Compound; Symmetry; System; Functional; Remark; Result; expt.
B2 PtTi; Pm-3m; -; EAM (force field); -; V/N 17 A^3/atom; volume = 16.26 Å³/atom (diffraction)
antifluorite SnMg2; -; -; DFT-PBEsol; -; "polycrystalline longitudinal sound velocity 4.739 km s⁻¹; polycrystalline transverse sound velocity 2.779 km s⁻¹; Debye temperature ΘD from the average sound velocity 311.8 K"; Debye temperature = 340 K (from elastic constants, from measured elastic constants)
rhombohedral TiSrO3; R3m; -; GW (G0W0 from PBE); -; calculated smallest valence-to-conduction band gap at the same k-point 4.219 eV; TiSrO3 (cubic perovskite): smallest direct gap = 3.75 eV (298 K, Gamma-Gamma)
monoclinic BiNaO2; C2/c; uniaxially strained by -1.5% along [001]; DFT-PBE; -; "a-axis lattice constant 7.341 Å; b-axis length 7.354 Å; c lattice constant 5.893 Å; volumetric mass density 6.852 g cm⁻³; mean nearest-neighbor separation 2.212 Å; min. Bi–1NN distance 2.137 Å"; BiNaO2 (C2/c): a = 7.392, b = 7.255, c = 5.882 Å (diffraction, on the paper's own axes)
HfZr3O8; Amm2; +0.75% biaxial strain in the (001) plane; HSE06@PBE; -; calculated smallest valence-to-conduction band gap at the same k-point 6.147 eV; -
cubic perovskite PbCsF3; -; -; PET-MAD-S 1.6 (machine-learned potential); -; "G_VRH 16.73 GPa; E_Hill 44.45 GPa; single-crystal elastic constant C11 93.79 GPa; single-crystal elastic constant C12 17.98 GPa; single-crystal elastic constant C44 8.97 GPa; VRH Poisson's ratio 0.329"; -
monoclinic NbTaLi2O6; C2; uniaxial strain ∥ [010]: +1.5%, transverse dimensions constant; MACE-MPA-0 (machine-learned potential); -; "strain energy Es 1.619 meV per atom; tension-positive uniaxial stress 2.720 GPa"; -
Pb2SSe; R-3m; +3% biaxial strain in the (11-20) plane, other dimensions held; DFT-HSE06; -; calculated band gap 1.0 eV; unstrained PbS0.5Se0.5 (alloy, Fm-3m): band gap = 0.33 eV (300 K)
monoclinic Pb3Cd5Te8; Cm; -; DFT-PBE; -; V/N 37 A^3/atom; -
GaAlP2; P-4m2; +1.2% biaxial strain in the (110) plane; rSCAN; -; "strain energy Es 2.565 meV per atom; mean in-plane normal stress in the tension-positive convention 1.692 GPa"; -
triclinic CrCuSr2F10; P-1; -; DFT-r2SCAN; -; magnetic moment per atom 0.2 μB/atom; -
cubic Al3InAs4; P-43m; uniaxial strain ∥ [001]: +2.25%, transverse dimensions constant; DFT-PBE; -; "mean nearest-neighbor separation 2.531 Å; min. In–1NN distance 2.655 Å; largest In–ligand distance in the first coordination shell 2.655 Å"; -
rhombohedral AlGaO3; R-3; R-3 ordering, 62% unlike pairs; DFT-PBE; -; total-energy difference E − E(ordered R3c) 13.02 meV per atom; -
NbRu3O8; R-3; -1.2% uniaxial strain along [1-100]; GFN1-xTB (tight binding); -; V/N 10 A^3/atom; -
BaCaVO4; I4mm; -; DFT (LDA); -; ΔHf -3.1 eV atom⁻¹; -
orthorhombic CSi7; Amm2; biaxially strained by +1.2% in the (100) plane; DFT-r2SCAN; -; "a-axis lattice constant 3.624 Å; b-axis length 7.445 Å; c lattice constant 10.52 Å; volumetric mass density 2.442 g cm⁻³; mean nearest-neighbor separation 2.157 Å; min. C–1NN distance 2.016 Å"; -
trigonal ZnHgCd2Se4; P3m1; -; DFT-r2SCAN; -; harmonic mean of the directional hole effective masses 0.180 m_e; -
tetragonal Ag2K3Rb3O2; P-4m2; -; PBE0@PBE; -; calculated band gap 2.2 eV; -
SnWO5; Pm; at 10 GPa; DFT-PBE; -; relative volume change -9.133 %; -
monoclinic Al3ScO6; Cm; -; vdW-DF; doubtful: it includes the strain energy of another functional's geometry; ΔHf -3.4 eV atom⁻¹; -
B1 SrO; -; uniaxially strained by +1% along [001]; DFT-PBEsol; without LO-TO splitting; maximum zone-center phonon frequency (no LO-TO splitting) 212 cm-1; unstrained SrO (Fm-3m): highest zone-centre phonon = 227 cm⁻¹ (infrared dielectric response)
tetragonal Ru2LaGe2; I4/mmm; biaxially strained by -1% in the (110) plane; DFT-PBEsol; -; lowest optical phonon frequency at Γ (imaginary shown as negative) 109.6 cm-1; -
orthorhombic AuIn2Sb3; Imm2; -; PBE+D3; -; near-Fermi-level density of states (DOS, window half-width ≈ 0.2 eV) 0.443 states/eV per atom; -
Mo3P; I-42m; -2.4% biaxial strain in the (001) plane; DFT-r2SCAN; -; "near-Fermi-level density of states (DOS, window half-width ≈ 0.4 eV) 0.645 states/eV per atom; strain energy Es 24.68 meV per atom; mean in-plane normal stress in the tension-positive convention -11.51 GPa"; -